Calculated properties

Formula; Space group; Case; Theory; Remark; Result; experiment
HfSi2O6; C2; on the lattice of GeSi2O6; DFT (PBE); -; effective mass of electrons 0.52 mₑ; -
InAuTe; P63/mmc, #194; -; PET-OMat-S (machine-learned potential); -; atomic volume 28.2 A^3/atom; -
LaScSi2O7; C2; at 8 GPa; DFT (PBE); -; atomic volume 12.4 A^3/atom; -
Sr2YNbO6; P4/mmm, #123; -; SevenNet-l3i5 (machine-learned potential); -; atomic volume 15.2 A^3/atom; Sr2YNbO6 (P21/c): volume = 14.05 Å³/atom (293 K, diffraction)
ZrPtAs2Br2; Pm; -; PET-OMat-S (machine-learned potential); doubtful: it includes the strain energy of another functional's geometry; formation enthalpy -0.68 eV/atom; -
CuCdInO3; P3m1; -; PBEsol+D3; -; average DOS within approximately ±0.2 eV of the Fermi level 0.369 states/eV per atom; -
rock-salt AgCl; Fm-3m, #225; +3% shear strain between [001] and [110]; DFT (PBE); -; calculated band-gap energy 0.86 eV; unstrained AgCl (Fm-3m): band gap = 3.2 eV (298 K)
ordered Sn0.2Si0.8C; P3m1, #156; +2.25% shear strain between [1-100] and [11-20]; PET-OMAD-S (machine-learned potential); -; "energy difference ΔE with respect to the unstrained lattice 2.714 meV/atom; σ_shear 3.378 GPa"; -
YScB2O6; R-3, #148; -; r2SCAN meta-GGA; -; atomic volume 10.9 A^3/atom; -
NaLaHf2O6; Amm2, #38; at 4 GPa; DFT (PBE); -; calculated band-gap energy 3.73 eV; -
ScIrSi3; I4mm; +4.5% uniaxial strain along [110]; DFT (PBEsol); -; atomic volume 16.3 A^3/atom; -
ordered GaSe0.5S0.5; P63mc, #186; -2% uniaxial strain along [1-100]; PBE+D3(BJ); -; ⟨ε_⊥⟩ 0.446 %; -